DFT results

1. Ga4N2PAs [Pm]: PET-OMat-S (machine-learned potential) formation energy -0.1 eV per atom
2. ordered Ba₀.₅Sr₀.₅SnS₃ [Imm2, no. 44]: BLYP formation energy -1.1 eV per atom
3. CaAg₃ [I4/mmm, no. 139]: PBEsol cell volume per atom 20 Å^3/atom
4. ordered W₀.₅Mo₀.₅O₃ [P2₁, no. 4], -2% biaxial strain in the (001) plane: r2SCAN distance from W to its farthest first-shell neighbor 2.145 Å
5. Ti2AlC4 [Fd-3m], at 9 GPa: PBEsol lattice parameter a 8.549 Å, volumetric mass density 3.631 g/cm³, average nearest-neighbor distance 1.998 Å, average first-shell bond length around the C site 1.969 Å
6. AlSb: PBEsol volumetric mass density 4.232 g/cm³, average nearest-neighbor distance 2.666 Å, lattice parameter a 6.157 Å, ⟨d_NN⟩ (Al site, 4-fold coordination) 2.666 Å; vs measured: density 4.218 g/cm³ (sphalerite), a = 6.136 Å (sphalerite, 298 K)
7. VWSe₄, free-standing 2D crystal: vdW-DF-cx DOS near E_F (about ±0.2 eV) 0.538 states/eV per atom, spin polarization ratio near the Fermi energy -7.38 %, max. atomic spin moment m_s 0.582 Bohr magnetons
8. filled skutterudite LaFe₄Sb₁₂: r2SCAN total magnetic moment per atom 0.1 μB per atom
9. NbTi₃O₈ [C2/m, no. 12], +0.75% biaxial strain in the (001) plane: PBE cell volume per atom 11 Å^3/atom
10. KBa₃Cr₈As₈ [P1̄, no. 2]: PBE max. atomic spin moment m_s 2.460 Bohr magnetons
11. Nb₆BiSb [Pm3̄, no. 200]: PBEsol cell volume per atom 18 Å^3/atom
12. SnO₂ [P3₁21, no. 152]: rSCAN (remark: doubtful: it includes the strain energy of another functional's geometry) formation energy -1.5 eV per atom; vs measured: SnO2 (rutile, P42/mnm): formation enthalpy -138.8 kcal/mol
13. cubic SrF₂ [Fm3̄m, no. 225], +1.2% biaxial strain in the (110) plane: GW (G0W0@PBE) computed bandgap energy 10.1 eV
14. Zr₄CN₃ [R3̄m, no. 166], -1.2% biaxial strain in the (0001) plane: PBEsol ε_⊥ (normal to the (0001) plane) 0.906 %
15. RuTaO₄ [Cmmm, no. 65]: PBE total magnetic moment per atom 0.2 μB per atom
16. YNi₄B [P6/mmm, no. 191]: PBE DOS near E_F (about ±0.4 eV) 0.566 states/eV per atom
17. GaAlO₃ [Imma, no. 74]: SevenNet-0 (machine-learned potential) polycrystalline shear modulus in the Voigt-Reuss-Hill approximation 102.4 GPa, E_VRH 263.6 GPa
18. YGaO3 [C2/m]: PBEsol computed bandgap energy 2.7 eV
19. Sb2Te3, sheet, +1% biaxial strain in its plane: PET-MAD-S 1.6 (machine-learned potential) (remark: without LO-TO splitting) highest optical phonon frequency at Γ 176 cm⁻¹
20. Ti₄Al₃Ru [Im3̄m, no. 229]: PBE DOS near E_F (about ±0.2 eV) 1.323 states/eV per atom, max. atomic spin moment m_s 0.000 Bohr magnetons
21. hexagonal graphite (C), -0.5% biaxial strain in the (0001) plane: r2SCAN+rVV10 cell volume per atom 9 Å^3/atom; vs measured: unstrained C (P63/mmc): volume 8.82 Å³/atom (diffraction)
22. Sr2TiNbO6 [P4/mmm]: LDA DOS near E_F (about ±0.2 eV) 0.207 states/eV per atom
23. Ca₃SnSe₄ [Pmmm, no. 47]: MACE-MPA-0 (machine-learned potential) (remark: without LO-TO splitting) highest optical phonon frequency at Γ 202 cm⁻¹
24. Au2O [Pn-3m]: r2SCAN polycrystalline shear modulus in the Voigt-Reuss-Hill approximation 4.99 GPa, E_VRH 14.76 GPa, elastic stiffness c11 120.0 GPa, elastic stiffness c12 111.8 GPa, elastic stiffness c44 5.70 GPa
25. Ca₄GeBr₄ [P4̄3m, no. 215]: SCAN cell volume per atom 35 Å^3/atom
26. B₄N₃P [Cm, no. 8]: PBE hole effective mass m_h* harmonically averaged over directions 0.362 m_e
27. ZrTaSi4 [F222], +1% uniaxial strain along [001]: PBEsol computed bandgap energy 0.0 eV
28. Al4TeSe2S [P3m1]: LDA electron effective mass m* 0.52 m_e
29. Hf2ZrS6 [C2/m], -0.5% biaxial strain in the (001) plane: LDA hole effective mass m_h* harmonically averaged over directions 0.595 m_e
30. Ba₂HfTe₄ [I4/mmm, no. 139], +2.4% biaxial strain in the (001) plane: PET-OMat-S (machine-learned potential) E(ε) − E(0) 9.045 meV/atom, mean in-plane stress σ_∥ (positive = tensile) 1.500 GPa
31. 4H hexagonal Ag, +0.75% uniaxial strain along [1-100]: MACE-MPA-0 (machine-learned potential) (remark: without LO-TO splitting) highest optical phonon frequency at Γ 146 cm⁻¹
32. CsNbWO₆ [Imma, no. 74]: MACE-MPA-0+D3(BJ) (machine-learned potential) cell volume per atom 16 Å^3/atom